Simulation summary

formula	space group	method	result	lab value
YCo3B2	P6/mmm	r²SCAN+D4	lattice constant a 5.017 Å; lattice parameter c 2.933 Å	a = 5.033, c = 3.037 Å (polycrystal, powder XRD)
geikielite (MgTiO3)	-	BEEF-vdW, under hydrostatic pressure	K0 155 GPa	bulk modulus 161 GPa (single crystal, high-pressure single-crystal X-ray diffraction)